At the r2SCAN+D4 level, S₆O₁₈ in R3̄, No. 148 shows a bulk modulus K of 14 GPa.

At the r²SCAN level, KBa3Ir2NbO12 in R3m shows a bulk modulus K of 117 GPa.

According to r2SCAN+rVV10, CsIn₄Bi₃ in R3̄c, No. 167 has a bulk modulus K of 31 GPa.

According to r²SCAN, Ta₄Nb₂MnFe₆H₃ in R32, No. 155 has a bulk modulus K of 163 GPa.

At the r²SCAN level, Nb₃C₂N in P6₃/mmc, No. 194 shows a bulk modulus K of 311 GPa.

At the PBEsol level, V₄As₃ in Cmcm, No. 63 shows a bulk modulus K of 173 GPa.

According to r²SCAN, ZnBeBPN₄ in I4̄, No. 82 has a bulk modulus K of 256 GPa.

According to r²SCAN, Cs₅CBr₄ in P1̄, No. 2 has a bulk modulus K of 13 GPa.

According to r²SCAN, TiW₂CoB₃ in Cmcm, No. 63 has a bulk modulus K of 318 GPa.

At the r2SCAN+U level, VTcO₄ in I4₁md, No. 109 shows a bulk modulus K of 254 GPa.

According to r²SCAN, Mn₅Co₂Al in Pmn2₁, No. 31 has a bulk modulus K of 106 GPa.

According to r²SCAN, BCN in P2/m has a bulk modulus K of 398 GPa.

According to r²SCAN, Cs₂TeO₃ (cesium tellurite) in P3̄m1, No. 164 has a bulk modulus K of 21 GPa.

At the r²SCAN level, Ru₂FeAl in Fm3̄m, No. 225 shows a bulk modulus K of 232 GPa.

At the r2SCAN+rVV10 level, BaAgSb in I4₁md, No. 109 shows a bulk modulus K of 47 GPa.

At the r²SCAN level, LiSnPS in Pca21 shows a bulk modulus K of 38 GPa.

According to r²SCAN, TiCoB₄ in Pbam, No. 55 has a bulk modulus K of 265 GPa.

At the r²SCAN level, Zr₆Ta₂NbC₂N₇ in R3̄m, No. 166 shows a bulk modulus K of 281 GPa.

According to r2SCAN+rVV10, γ-InSe in R3m has a bulk modulus K of 28 GPa. Experiment gives it a bulk modulus of 35 GPa (3-layer polytype, ultrasonic measurement).

According to r²SCAN, NaCaSb in Pnma, No. 62 has a bulk modulus K of 34 GPa.

At the r2SCAN+U+rVV10 level, FeTa₂WO₆F₆ in R3̄, No. 148 shows a bulk modulus K of 26 GPa.

At the r²SCAN level, layered perovskite Sr₂MoO₄ in I4/mmm, No. 139 shows a bulk modulus K of 145 GPa.

According to r²SCAN, BaCa₂MnPHF₄ in P4/nmm, No. 129 has a bulk modulus K of 66 GPa.

At the r²SCAN level, Mn₂Ir₃Al₂ in I4/mmm, No. 139 shows a bulk modulus K of 190 GPa.

At the r²SCAN level, Hf₃Pd₄P₄ in Pm, No. 6 shows a bulk modulus K of 153 GPa.

According to r2SCAN+rVV10, CaHgPoTe in Pmmm, No. 47 has a bulk modulus K of 44 GPa.

According to r2SCAN+U+rVV10, KV2I6 in C2/m has a bulk modulus K of 17 GPa.

At the r2SCAN+rVV10 level, Ca₅TeS₄ in R3̄m, No. 166 shows a bulk modulus K of 58 GPa.

At the r2SCAN+U level, Ti₂RuO₆ in P4₂/mnm, No. 136 shows a bulk modulus K of 244 GPa.

According to r²SCAN, FeRh2 in I4/mmm has a bulk modulus K of 227 GPa.

At the r²SCAN level, LiSiPS in Pca21 shows a bulk modulus K of 52 GPa.

At the r2SCAN+rVV10 level, GdHBr in R3m, No. 160 shows a bulk modulus K of 52 GPa.